Crystal & Symmetry & Case & Theory & Remark & Result & experiment \\
\hline
chalcopyrite silver indium sulfide & I-42d, no. 122 & chromium at the indium position, 1 out of 10 & r2SCAN+rVV10 & - & net magnetic moment of the simulation cell (spin only) 3 Bohr magnetons; maximum local spin moment 2.885 Bohr magnetons & - \\
LiNbO2 (lithium niobite) & P6_3/mmc, no. 194 & manganese at the lithium position, 1 out of 8 & DFT (r2SCAN) & - & net magnetic moment of the simulation cell (spin only) 4.002 Bohr magnetons; maximum local spin moment 4.224 Bohr magnetons & - \\
Al4Fe2Sc & I4/mmm, no. 139 & thallium at the aluminum position, 1 out of 16 & HSEsol & - & near-Fermi-level density of states (DOS, window half-width ≈ 0.4 eV) 0.372 states/eV per atom; spin polarisation near the Fermi level -16.90 %; net magnetic moment of the simulation cell (spin only) 19.73 Bohr magnetons; maximum local spin moment 2.857 Bohr magnetons & - \\
LaNNi2Sb (100) & Cmcm, no. 63 & d_slab = 3.8 Å & PBEsol+DMFT & - & maximum PM-phase persistent d-shell moment 0.125 Bohr magnetons; largest instantaneous d-shell magnetic moment 1.046 Bohr magnetons; quasiparticle mass renormalization 1.410 & - \\
C3Mo2Ti2 & R-3m, no. 166 & neutral titanium monovacancy, 28-atom simulation cell, with respect to the elemental phases & PET-OMAD-S (machine-learned potential) & - & E_f 7.68 eV & - \\
AlGeN2Ti4 (11-20) & P-6m2, no. 187 & d_slab = 7.4 Å & HISS & doubtful: it includes the strain energy of another functional's geometry & surface energy 2.18 J m⁻² & - \\
AgAu2 (100) & Pnma, no. 62 & d_slab = 8.7 Å & DFT (r2SCAN) & doubtful & near-Fermi-level density of states (DOS, window half-width ≈ 0.2 eV) 0.268 states/eV per atom & - \\
SrCaAuAl & Amm2 & - & DFT (PBEsol) & - & atomic volume 28.2 A^3/atom & - \\
W5Ag & Cmmm & - & SevenNet-l3i5 (machine-learned potential) & - & bulk modulus K 255 GPa & - \\
3R-silver indium oxide & - & - & SevenNet-l3i5 (machine-learned potential) & - & atomic volume 15.5 A^3/atom & volume 14.63 Å³/atom (diffraction) \\
Rb2AgRhCl6 & P-3m1 & (10-10) surface, 12.0 Å film & DFT-LDA & doubtful: it includes the strain energy of another functional's geometry & surface energy 0.19 J m⁻² & - \\
Ta2O5 & Cmmm & Y substituting for Ta, 1 in 8 & DFT (r2SCAN) & - & net magnetic moment of the simulation cell (spin only) 2 Bohr magnetons; maximum local spin moment 0.327 Bohr magnetons & - \\
GaRhZr (10-10) & P-62m, no. 189 & d_slab = 12.5 Å & r2SCAN+SOC & - & electron work function 4.02 eV & - \\
Cd3MgS6Zn2 & P31m, no. 157 & - & MACE-MPA-0+D3(BJ) (machine-learned potential) & - & bulk modulus K 63 GPa & - \\
AgSe2Tm (001) & P2_12_12_1, no. 19 & d_slab = 6.8 Å & PBEsol+SOC & - & near-Fermi-level density of states (DOS, window half-width ≈ 0.2 eV) 2.339 states/eV per atom; maximum local spin moment 1.328 Bohr magnetons; magnitude of the largest atomic orbital magnetic moment 2.289 Bohr magnetons & - \\
Pb6STe5 & C2/m, no. 12 & - & DFT (PBEsol) & - & atomic volume 31.8 A^3/atom & - \\
GeZr2 & I4/mmm, no. 139 & - & DFT (PBEsol) & - & c33 276.6 GPa; c44 72.37 GPa; Hill-averaged Poisson ratio 0.286 & - \\
HgKSe & - & (001) thin film, approximately 7 Å thick, indexed in the unit cell of the ordered structure & DFT (r2SCAN) & - & VBM depth below vacuum 3.38 eV & - \\
B3Os2 & P6_3/mmc, no. 194 & silver at the osmium position, 1 out of 16 & BEEF-vdW & doubtful & ΔE_sub 4.04 eV & - \\
Cu2GeHgS3Te (010) & Cm, no. 8 & d_slab = 7.9 Å & DFT (r2SCAN) & - & surface energy 0.36 J m⁻² & - \\
TiSiC2 & P-4m2 & (100) surface, 7.9 Å film & hybrid DFT (HSE06) & - & calculated VBM–CBM gap 1.23 eV & - \\
CoMnRuSn (110) & F-43m, no. 216 & d_slab = 8.6 Å & N12 & - & near-Fermi-level density of states (DOS, window half-width ≈ 0.2 eV) 1.012 states/eV per atom; spin polarisation near the Fermi level 31.17 %; maximum local spin moment 3.198 Bohr magnetons & - \\
Ni3PdSc4 & R-3m, no. 166 & silver at the palladium position, 1 out of 4 & DFT (r2SCAN) & - & near-Fermi-level density of states (DOS, window half-width ≈ 0.4 eV) 0.659 states/eV per atom & - \\
LuScO3 (lutetium scandate) & Pnma, no. 62 & (001) surface, d_slab = 10.6 Å & DFT (r2SCAN) & - & surface energy 1.63 J m⁻² & - \\